Q: What does SevenNet-0 (machine-learned potential) give for Ba2O6SnTi in P4/mmm?
A: The V/N is 13.9 A^3/atom.

Task: estimate the r²SCAN result for MgZnO2 in P3m1 (-1% biaxial strain in the (10-10) plane).
Answer: V/N 9.4 A^3/atom

Q: What does GGA-PBEsol give for forsterite (dimagnesium silicate) in Pnma (P = 1.5 GPa)?
A: The V/N is 10.2 A^3/atom.
In experiments on Mg2SiO4 (Pnma) at ambient pressure, the volume is 10.36 Å³/atom (295 K, diffraction).

Task: estimate the AM05 result for LaIrSi3 in I4mm (-1.5% biaxial strain in the (110) plane).
Answer: V/N 17.4 A^3/atom
Measurements on unstrained LaIrSi3 (I4mm) find a volume of 18.04 Å³/atom (diffraction).

Task: estimate the MACE-MPA-0+D3(BJ) (machine-learned potential) result for N3Sc2Y in P-3m1 (-2.4% isotropic strain within the (0001) plane).
Answer: V/N 11.9 A^3/atom

Q: What does PET-OMAD-S (machine-learned potential) give for As5GaIn4 in I-4m2?
A: The V/N is 27.1 A^3/atom.

Q: What does LDA give for LiNbO3 in R-3c?
A: The V/N is 9.0 A^3/atom.
Experiment gives LiNbO3 (R-3c) a volume of 10.29 Å³/atom (diffraction).

Q: What does MACE-MPA-0 (machine-learned potential) give for antimony dioxide in Fm-3m?
A: The V/N is 12.4 A^3/atom.
Experiment gives SbO2 (Pna21) a volume of 12.83 Å³/atom (diffraction).

Task: estimate the vdW-DF-C09 result for AgAl3Cu2 in Fmm2.
Answer: V/N 14.8 A^3/atom

Q: What does PET-MAD-S 1.6 (machine-learned potential) give for O5WZr in Pmm2 (P = 10 GPa)?
A: The V/N is 12.3 A^3/atom.

Q: What does EAM (force field) give for Co5Cu3 in P-6m2?
A: The V/N is 11.4 A^3/atom.

Task: estimate the PET-OMat-S+D3(BJ) (machine-learned potential) result for Al3B3As4P2 in Amm2.
Answer: V/N 19.9 A^3/atom